La6WO12 (R-3) (temperature: 300) was studied in Boltzmann equation in PET-MAD, on a structure that the potential relaxed and DFT didn't, where its mean lattice thermal conductivity at 300 K by the Boltzmann equation in a learned potential equals 2.75 W/(m K), its lattice thermal conductivity in its best direction at 300 K by the Boltzmann equation in a learned potential equals 3.12 W/(m K), its lattice thermal conductivity in its worst direction at 300 K by the Boltzmann equation in a learned potential equals 2.56 W/(m K), its ratio of the best direction's lattice thermal conductivity to the worst's at 300 K by the Boltzmann equation in a learned potential equals 1.22, its mean lattice thermal conductivity with one isotope of each element at 300 K by the Boltzmann equation in a learned potential equals 2.75 W/(m K) and its mean width of the phonons, as a share of their frequency, at 300 K by the Boltzmann equation in a learned potential equals 3.50 %.
Within Boltzmann equation in PET-MAD, on a structure that the potential relaxed and DFT didn't, Li2CdGeSe4 (Pmn21) (temperature: 300) is found to have a mean lattice thermal conductivity at 300 K by the Boltzmann equation in a learned potential of 3.44 W/(m K), a lattice thermal conductivity in its best direction at 300 K by the Boltzmann equation in a learned potential of 4.08 W/(m K), a lattice thermal conductivity in its worst direction at 300 K by the Boltzmann equation in a learned potential of 2.37 W/(m K), a ratio of the best direction's lattice thermal conductivity to the worst's at 300 K by the Boltzmann equation in a learned potential of 1.72, a mean lattice thermal conductivity with one isotope of each element at 300 K by the Boltzmann equation in a learned potential of 3.53 W/(m K) and a mean width of the phonons, as a share of their frequency, at 300 K by the Boltzmann equation in a learned potential of 1.50 %.
Mn7(PO4)6 (P-1) (temperature: 300) was studied in Boltzmann equation in PET-OMat, on a structure that the potential relaxed and DFT didn't (remark: without scattering by spins), where its mean lattice thermal conductivity at 300 K by the Boltzmann equation in a learned potential equals 1.09 W/(m K), its lattice thermal conductivity in its best direction at 300 K by the Boltzmann equation in a learned potential equals 1.60 W/(m K), its lattice thermal conductivity in its worst direction at 300 K by the Boltzmann equation in a learned potential equals 0.66 W/(m K), its ratio of the best direction's lattice thermal conductivity to the worst's at 300 K by the Boltzmann equation in a learned potential equals 2.43, its mean lattice thermal conductivity with one isotope of each element at 300 K by the Boltzmann equation in a learned potential equals 1.09 W/(m K) and its lattice thermal conductivity along a at 300 K by the Boltzmann equation in a learned potential equals 1.59 W/(m K).
CaMg3SiN4 (I41/a) (temperature: 300) was studied in Boltzmann equation in PET-MAD, on a structure that the potential relaxed and DFT didn't, where its mean lattice thermal conductivity at 300 K by the Boltzmann equation in a learned potential equals 4.32 W/(m K), its lattice thermal conductivity in its best direction at 300 K by the Boltzmann equation in a learned potential equals 4.41 W/(m K), its lattice thermal conductivity in its worst direction at 300 K by the Boltzmann equation in a learned potential equals 4.15 W/(m K), its ratio of the best direction's lattice thermal conductivity to the worst's at 300 K by the Boltzmann equation in a learned potential equals 1.06, its mean lattice thermal conductivity with one isotope of each element at 300 K by the Boltzmann equation in a learned potential equals 4.36 W/(m K) and its mean width of the phonons, as a share of their frequency, at 300 K by the Boltzmann equation in a learned potential equals 1.50 %.
Within Boltzmann equation in PET-MAD, on a structure that the potential relaxed and DFT didn't, boric oxide-II (temperature: 300) is found to have a mean lattice thermal conductivity at 300 K by the Boltzmann equation in a learned potential of 102.57 W/(m K), a lattice thermal conductivity in its best direction at 300 K by the Boltzmann equation in a learned potential of 111.18 W/(m K), a lattice thermal conductivity in its worst direction at 300 K by the Boltzmann equation in a learned potential of 92.04 W/(m K), a ratio of the best direction's lattice thermal conductivity to the worst's at 300 K by the Boltzmann equation in a learned potential of 1.21, a mean lattice thermal conductivity with one isotope of each element at 300 K by the Boltzmann equation in a learned potential of 105.21 W/(m K) and a mean width of the phonons, as a share of their frequency, at 300 K by the Boltzmann equation in a learned potential of 0.36 %. In experiments on B2O3 (amorphous), the thermal conductivity is 0.52 W/(m K) (298 K, hot-wire).
La2InTe (Cmcm) (temperature: 300) was studied in Boltzmann equation in PET-MAD, on a structure that the potential relaxed and DFT didn't (remark: without scattering by electrons; metallic, and in good metals electrons carry most of the heat; the lattice part leaves out scattering by electrons, so may be too high), where its mean lattice thermal conductivity at 300 K by the Boltzmann equation in a learned potential equals 6.28 W/(m K), its lattice thermal conductivity in its best direction at 300 K by the Boltzmann equation in a learned potential equals 8.42 W/(m K), its lattice thermal conductivity in its worst direction at 300 K by the Boltzmann equation in a learned potential equals 3.07 W/(m K), its ratio of the best direction's lattice thermal conductivity to the worst's at 300 K by the Boltzmann equation in a learned potential equals 2.74, its mean lattice thermal conductivity with one isotope of each element at 300 K by the Boltzmann equation in a learned potential equals 6.33 W/(m K) and its lattice thermal conductivity along a at 300 K by the Boltzmann equation in a learned potential equals 7.35 W/(m K).
Within Boltzmann equation in PET-MAD, on a structure that the potential relaxed and DFT didn't, scheelite-type CaMoO4 (I41/a) (temperature: 300) is found to have a mean lattice thermal conductivity at 300 K by the Boltzmann equation in a learned potential of 3.49 W/(m K), a lattice thermal conductivity in its best direction at 300 K by the Boltzmann equation in a learned potential of 3.65 W/(m K), a lattice thermal conductivity in its worst direction at 300 K by the Boltzmann equation in a learned potential of 3.16 W/(m K), a ratio of the best direction's lattice thermal conductivity to the worst's at 300 K by the Boltzmann equation in a learned potential of 1.16, a mean lattice thermal conductivity with one isotope of each element at 300 K by the Boltzmann equation in a learned potential of 3.54 W/(m K) and a mean width of the phonons, as a share of their frequency, at 300 K by the Boltzmann equation in a learned potential of 2.48 %. In the lab, it shows a thermal conductivity of 3.97 W/(m K) (298 K).
Within Boltzmann equation in PET-MAD, on a structure that the potential relaxed and DFT didn't, CdGa2S4 (I-4) (temperature: 300) is found to have a mean lattice thermal conductivity at 300 K by the Boltzmann equation in a learned potential of 7.32 W/(m K), a lattice thermal conductivity in its best direction at 300 K by the Boltzmann equation in a learned potential of 7.44 W/(m K), a lattice thermal conductivity in its worst direction at 300 K by the Boltzmann equation in a learned potential of 7.26 W/(m K), a ratio of the best direction's lattice thermal conductivity to the worst's at 300 K by the Boltzmann equation in a learned potential of 1.02, a mean lattice thermal conductivity with one isotope of each element at 300 K by the Boltzmann equation in a learned potential of 7.53 W/(m K) and a mean width of the phonons, as a share of their frequency, at 300 K by the Boltzmann equation in a learned potential of 1.10 %.
Within Boltzmann equation in PET-OMat, on a structure that the potential relaxed and DFT didn't, MnTaO4 (P-1) (temperature: 300, grain: 20) (remark: without scattering by spins) is found to have a mean lattice thermal conductivity at 300 K by the Boltzmann equation in a learned potential of 7.13 W/(m K), a lattice thermal conductivity in its best direction at 300 K by the Boltzmann equation in a learned potential of 9.38 W/(m K), a lattice thermal conductivity in its worst direction at 300 K by the Boltzmann equation in a learned potential of 4.40 W/(m K), a ratio of the best direction's lattice thermal conductivity to the worst's at 300 K by the Boltzmann equation in a learned potential of 2.13, a mean lattice thermal conductivity with one isotope of each element at 300 K by the Boltzmann equation in a learned potential of 7.14 W/(m K) and a lattice thermal conductivity along a at 300 K by the Boltzmann equation in a learned potential of 6.95 W/(m K).
Within Boltzmann equation in PET-MAD, on a structure that the potential relaxed and DFT didn't, ZnGa2O4 (zinc gallium oxide) (Fd-3m) (temperature: 300) is found to have a mean lattice thermal conductivity at 300 K by the Boltzmann equation in a learned potential of 21.15 W/(m K), a lattice thermal conductivity in its best direction at 300 K by the Boltzmann equation in a learned potential of 21.15 W/(m K), a lattice thermal conductivity in its worst direction at 300 K by the Boltzmann equation in a learned potential of 21.15 W/(m K), a ratio of the best direction's lattice thermal conductivity to the worst's at 300 K by the Boltzmann equation in a learned potential of 1.00, a mean lattice thermal conductivity with one isotope of each element at 300 K by the Boltzmann equation in a learned potential of 21.51 W/(m K) and a mean width of the phonons, as a share of their frequency, at 300 K by the Boltzmann equation in a learned potential of 1.60 %. In experiments on ZnGa2O4 (Fd-3m), the thermal conductivity is 22.1 W/(m K) (single crystal, 295 K, laser flash diffusivity).
SrY2S4 (Pnma) (temperature: 300) was studied in Boltzmann equation in PET-MAD, on a structure that the potential relaxed and DFT didn't, where its mean lattice thermal conductivity at 300 K by the Boltzmann equation in a learned potential equals 2.68 W/(m K), its lattice thermal conductivity in its best direction at 300 K by the Boltzmann equation in a learned potential equals 4.37 W/(m K), its lattice thermal conductivity in its worst direction at 300 K by the Boltzmann equation in a learned potential equals 1.51 W/(m K), its ratio of the best direction's lattice thermal conductivity to the worst's at 300 K by the Boltzmann equation in a learned potential equals 2.90, its mean lattice thermal conductivity with one isotope of each element at 300 K by the Boltzmann equation in a learned potential equals 2.69 W/(m K) and its mean width of the phonons, as a share of their frequency, at 300 K by the Boltzmann equation in a learned potential equals 1.76 %.
Within Boltzmann equation in PET-OMat, on a structure that the potential relaxed and DFT didn't, LiNi2O4 (Imma) (temperature: 300) (remark: without scattering by spins) is found to have a mean lattice thermal conductivity at 300 K by the Boltzmann equation in a learned potential of 14.85 W/(m K), a lattice thermal conductivity in its best direction at 300 K by the Boltzmann equation in a learned potential of 18.34 W/(m K), a lattice thermal conductivity in its worst direction at 300 K by the Boltzmann equation in a learned potential of 11.55 W/(m K), a ratio of the best direction's lattice thermal conductivity to the worst's at 300 K by the Boltzmann equation in a learned potential of 1.59, a mean lattice thermal conductivity with one isotope of each element at 300 K by the Boltzmann equation in a learned potential of 15.16 W/(m K) and a lattice thermal conductivity along a at 300 K by the Boltzmann equation in a learned potential of 11.55 W/(m K).